Computed values

Q: What does rSCAN give for Cs3TaS4 (I-42m)?
A: The direction-averaged hole mass mh (harmonic mean) is 2.436 m_e.

Task: estimate the MACE-MPA-0 (machine-learned potential) result for Ru2CoNi4 (Imm2, No. 44).
Answer: incompressibility 228 GPa

Task: estimate the r²SCAN result for BaPbSn2O6 (Amm2) (+1% biaxial strain in the (001) plane, other dimensions held).
Answer: average electron effective mass 0.28 m_e

Q: What does GGA-PBEsol give for PbAl2ZrO6 (P4/mmm) (remark: doubtful)?
A: The direction-averaged hole mass mh (harmonic mean) is 0.454 m_e.

Task: estimate the EAM (force field) result for PtAuAg10 (Cm, No. 8) (under uniaxial strain of +1.6% in the [010] direction, other dimensions fixed).
Answer: E(ε) − E(0) 2.439 meV/atom and longitudinal stress in uniaxial tension (+) or compression (−) 2.848 GPa

Task: estimate the GGA-PBEsol result for IrAgCu2Co4 (P3m1, No. 156).
Answer: total magnetic moment per atom 1.0 μB per atom

Q: What does GGA-PBEsol give for MgCd2Hg2Te5 (I-4m2, No. 119)?
A: The calculated Eg^dir is 0.225 eV.

Q: What does GGA-PBEsol give for WRu2Pt (Amm2, No. 38)?
A: The V/N is 14 Å³/atom.

Task: estimate the r²SCAN+rVV10 result for AgCu5 (R32, No. 155).
Answer: D(E) averaged from about 0.2 eV below to about 0.2 eV above EF 0.313 states/eV per atom

Q: What does r²SCAN give for Ti3NbRu2 (P4/mmm, No. 123)?
A: The D(E) averaged from about 0.2 eV below to about 0.2 eV above EF is 0.635 states/eV per atom, the Voigt–Reuss–Hill shear modulus is 84.87 GPa, the E_Hill is 221.2 GPa, the C11 is 364.0 GPa, the C12 is 117.6 GPa and the C13 is 119.2 GPa.

Task: estimate the r²SCAN result for PdCu2Li2 (R-3m, No. 166) (fixed PdCu2Zn2 cell).
Answer: D(E) averaged from about 0.2 eV below to about 0.2 eV above EF 0.248 states/eV per atom

Task: estimate the r²SCAN result for Zr5SnN8 (F-43m, No. 216) (remark: doubtful).
Answer: direction-averaged hole mass mh (harmonic mean) 0.691 m_e

Task: estimate the MACE-MPA-0 (machine-learned potential) result for hexaindium heptasulfide (P21/m, No. 11) (under biaxial strain of +1.5% in the (001) plane).
Answer: V/N 24 Å³/atom
Measurements on unstrained In6S7 (P21/m) find a volume of 22.86 Å³/atom (diffraction).

Task: estimate the r²SCAN result for InAl3NAs3 (Pmm2, No. 25).
Answer: ΔEf -0.5 eV per atom

Q: What does BEEF-vdW give for hcp Cu (P63/mmc)?
A: The polycrystalline longitudinal elastic wave velocity vl is 4.611 km s⁻¹, the polycrystalline transverse sound velocity is 2.324 km s⁻¹ and the Debye temperature from elastic constants is 336.0 K.
Experiment gives Cu (Fm-3m) a longitudinal speed of sound of 4660 m/s (ultrasonic) and a transverse speed of sound of 2.26 km/s (polycrystal, 293 K). Experiment gives Cu (fcc, Fm-3m) a Debye temperature of 315 K.

Task: estimate the r²SCAN result for Zn4NiCuGa2 (P4/mmm, No. 123) (remark: doubtful).
Answer: D(E) averaged from about 0.2 eV below to about 0.2 eV above EF 0.288 states/eV per atom

Q: What does r²SCAN give for Au9CuAg2 (Cmmm, No. 65) (remark: doubtful)?
A: The unit-cell edge length a is 4.018 Å, the unit-cell parameter b is 12.33 Å and the largest Cu–ligand distance in the first coordination shell is 2.856 Å.

Task: estimate the HSE result for SrCaFeN2 (C2/m, No. 12) (uniaxial [100] strain of -1.5%).
Answer: V/N 18 Å³/atom

Q: What does HSE give for B7N3P3As (Imm2, No. 44) (uniaxial [001] strain of +2.4%)?
A: The calculated bandgap is 1.2 eV.

Task: estimate the GGA-PBEsol result for Li2EuGeS4 (I-42m, No. 121) (under biaxial strain of +1.5% in the (100) plane).
Answer: lattice parameter c 7.560 Å, crystal density 3.805 g/cc, avg. NN distance rNN 2.376 Å, minimum distance from S to its nearest neighbors 2.229 Å, largest S–ligand distance in the first coordination shell 2.448 Å and strain perpendicular to the (100) plane -0.901 %
In the lab, unstrained Li2EuGeS4 (tetragonal, I-42m) shows a density of 3.694 g/cm³ (173 K, calculated from X-ray cell). In the lab, unstrained Li2EuGeS4 (I-42m) shows a = 6.545, c = 7.696 Å.

Task: estimate the GGA-PBEsol result for Pb3P2Se6 (P-3, No. 147).
Answer: average electron effective mass 0.38 m_e

Task: estimate the r²SCAN result for PtTi (P4/mmm, No. 123).
Answer: D(E) averaged from about 0.4 eV below to about 0.4 eV above EF 0.959 states/eV per atom and structural energy difference relative to the P213 form -103.0 meV/atom

Task: estimate the r²SCAN result for CoNi3Cu2 (P-3m1).
Answer: polycrystalline transverse sound velocity 3.013 km s⁻¹ and Debye temperature from elastic constants 452.9 K

Q: What does HSE give for Hf2Ge (I4/mcm, No. 140) (uniaxial [110] strain of +1.5%)?
A: The calculated bandgap is 0.0 eV.
Experiment gives unstrained Hf2Ge (I4/mcm) a band gap of 0 eV (metallic, no gap).

Q: What does GGA-PBEsol give for Ba3MgTa2S9 (P-3m1) (remark: doubtful: the gap is so narrow that the bands may be inverted)?
A: The direction-averaged hole mass mh (harmonic mean) is 0.538 m_e.

Task: estimate the GGA-PBEsol result for LiLuNiSn (F-43m).
Answer: ΔEf -0.6 eV per atom

Task: estimate the MACE-MPA-0 (machine-learned potential) result for SrAu3Ga (I4mm, No. 107).
Answer: V/N 23 Å³/atom

Q: What does GGA-PBEsol give for uranium antimonide (P63/mmc, No. 194) (starting from the NiAs-type structure)?
A: The D(E) averaged from about 0.2 eV below to about 0.2 eV above EF is 2.319 states/eV per atom, the ⟨vF⟩ is 0.908 10⁵ m/s, the spin polarisation in the vicinity of the Fermi level is 78.86 %, the Voigt–Reuss–Hill shear modulus is 29.42 GPa, the E_Hill is 77.63 GPa and the highest spin magnetic moment among all atomic sites is 2.273 μB.
When USb (Fm-3m) is measured, the ordered moment is 2.73 μB (for U).

Task: estimate the AM05 result for CsRbHg2SbP (P-3m1, No. 164) (remark: without LO-TO splitting).
Answer: highest-frequency Γ mode without LO–TO splitting 174 cm-1

Q: What does r²SCAN give for Ca2GeS4 (P21/m) (+1.2% uniaxial strain along [001])?
A: The V/N is 23 Å³/atom.

Q: What does MS2 give for SrCuSeF (P4/nmm, No. 129) (+1.5% biaxial strain in (001), no Poisson relaxation)?
A: The 50th-percentile optical transition energy is 5.613 eV.

Task: estimate the r²SCAN+rVV10 result for ReSn3S6Se2 (Pm, No. 6).
Answer: calculated bandgap 0.0 eV